First-principles data

Formula  Space group  System  Theory  Remark  Result  lab value
orthorhombic Gd2Ni8PbGe  Immm  -  HSE06 hybrid DFT  -  net magnetic moment μ 1.5 μ_B/atom  -
ZrMnGe  I4/mmm  +1.5% uniaxial strain along [001]  SCAN  -  net magnetic moment μ 0.8 μ_B/atom  -
NiPd2Sn4  Cm  -4.5% biaxial strain in the (010) plane, other dimensions held  DFT-LDA  -  calculated Eg 0.0 eV  -
orthorhombic UIrGe2  Immm  -  DFT-LDA  -  net magnetic moment μ 0.4 μ_B/atom  -
fluorite-type AuIn2  -  shear strain of +3.6% between the [001] and [110] directions  OFR2  doubtful  E(ε) − E(0) 1.085 meV/atom  -
tetragonal LaCuAuGe2  I-4m2  -  vdW-DF-cx  -  mean atomic volume 19 A^3/atom  -
orthorhombic ordered AlAs0.75Sb0.25  I212121  -  r2SCAN meta-GGA  -  electron effective mass 0.33 m_e  -
tetragonal WTa5Al2  P-4m2  -  r2SCAN meta-GGA  -  mean atomic volume 17 A^3/atom  -
rhombohedral Cd5Zn3Se6Te2  R3m  -  PET-MAD-S 1.6 (machine-learned potential)  -  Voigt–Reuss–Hill shear modulus 18.19 GPa; aggregate Young's modulus Y (VRH) 48.43 GPa; elastic stiffness c11 72.97 GPa; elastic stiffness c12 33.16 GPa; elastic stiffness c13 32.33 GPa; elastic stiffness c33 89.62 GPa  -
triclinic C12H8N2Te4  P-1  at 1 GPa  rVV10  -  DOS near EF (about ±0.4 eV) 0.099 states/eV per atom  -
tetragonal MgRuO4  I41/amd  -  HSE06 hybrid DFT  -  calculated Eg 2.0 eV  -
monoclinic Co2Pt2Ni3  C2/m  -  HSE03  doubtful: it relaxed to a cell whose proportions differ from the given one's by over 8%  calculated Eg 0.0 eV  -
triclinic C3H5NTe2  P-1  at 4 GPa  PBEsol+D3  -  hole effective mass (harmonic mean over directions) 0.798 m_e  -
orthorhombic BaSe2Mo2O11  Cmc21  biaxial ε∥ = +2.25%, (010) plane  r2SCAN meta-GGA  doubtful  hole effective mass (harmonic mean over directions) 3.987 m_e  -
hexagonal manganese monoselenide (MnSe)  P63/mmc  -  DFT (PBEsol)  -  a 3.677 Å  a = 3.87, c = 6.3 Å (NiAs type, powder, 4.2 K, neutron diffraction)
orthorhombic copper(I) dicyanamide (CuC2N3)  Cmcm  shear strain of +3.6% between the [001] and [100] directions  r2SCAN+D3(BJ)  doubtful  hole effective mass (harmonic mean over directions) 1.012 m_e  -
rhombohedral PtNiF2  R-3m  biaxial ε∥ = +3.6%, (0001) plane  rev-vdW-DF2  -  mean atomic volume 15 A^3/atom  -
Mn2CrGeS6  R3  +4.5% uniaxial strain along [0001], other dimensions held  HISS  -  calculated Eg 0.0 eV  -
monoclinic V3Pt5  P2/m  same cell size and shape as Mn3Pt5  HSE06 hybrid DFT  -  calculated Eg 0.0 eV  -
Sn2VMo2S10  P-3m1  -  rVV10  -  DOS near EF (about ±0.4 eV) 0.448 states/eV per atom; spin polarisation in the vicinity of the Fermi level 31.00 %; largest single-site spin moment (m_max) 1.143 Bohr magnetons  -
trigonal In7GaSe5S3  P3m1  -  rVV10  -  ΔHf -0.5 eV per atom  -
tetragonal CoCuAg  I4mm  at 8 GPa  DFT (PBEsol)  -  mean atomic volume 12 A^3/atom  -
tetragonal Zr2MnCu  P4/mmm  P4/mmm ordering, 33% unlike pairs  DFT (PBEsol)  -  mean atomic volume 16 A^3/atom  -
hexagonal BaPd2Si  P63/mmc  same cell size and shape as BaCu2Si  DFT (PBEsol)  -  DOS near EF (about ±0.2 eV) 0.599 states/eV per atom  -
trigonal Mg3HgZn4Se8  P3m1  biaxial ε∥ = -3%, (0001) plane  HSE06 hybrid DFT  -  mean atomic volume 24 A^3/atom  -
orthorhombic Cd3STe2  Imm2  biaxial ε∥ = -1%, (001) plane  DFT (PBEsol)  -  mean atomic volume 30 A^3/atom  -
BaSrMgLaTe4  P2/m  -  HISS  -  calculated Eg 0.0 eV  -
Al4CO4  Cmc21  +2% biaxial strain in the (001) plane  M06-HF  -  calculated Eg 10.2 eV  -
rhombohedral elemental phosphorus (P)  R-3m  -  SCAN+rVV10  -  mean atomic volume 26 A^3/atom  P (Cmce): volume = 19.03 Å³/atom (293 K, diffraction)
monoclinic TaNb2Si3Ge3  C2  -  r2SCAN meta-GGA  -  mean atomic volume 15 A^3/atom  -
orthorhombic BaCaHgP2  Cmc21  -  PET-OMat-S (machine-learned potential)  -  mean atomic volume 27 A^3/atom  -
SrP3  C2/m  at 2 GPa  r2SCAN meta-GGA  -  mean atomic volume 21 A^3/atom  -